PBEsol gives B1 MgSe (external pressure of 6 GPa) an average lattice thermal conductivity at 300 K of 20.09 W/mK and an isotropic average of the lattice thermal conductivity tensor at 300 K in the absence of isotopic disorder of 21.18 W/mK.

Experiment gives Cu2ZnSnSe4 (I-4) a thermal conductivity of 3.75 W/(m K) (at slightly above 300 K, on a pressed powder). Experiment gives Cu2ZnSnSe4 (I-4) at ambient pressure a thermal conductivity of 3.2 W/(m K). PET-OMAD-S (machine-learned potential) gives kesterite Cu2ZnSnSe4 (space group I-4) (at 3 GPa) an average lattice thermal conductivity at 300 K of 6.249 W/mK, a κ_lat ⊥ c at 300 K of 6.186 W/mK, a lattice thermal conductivity parallel to c (300 K) of 6.374 W/mK and an isotropic average of the lattice thermal conductivity tensor at 300 K in the absence of isotopic disorder of 6.365 W/mK.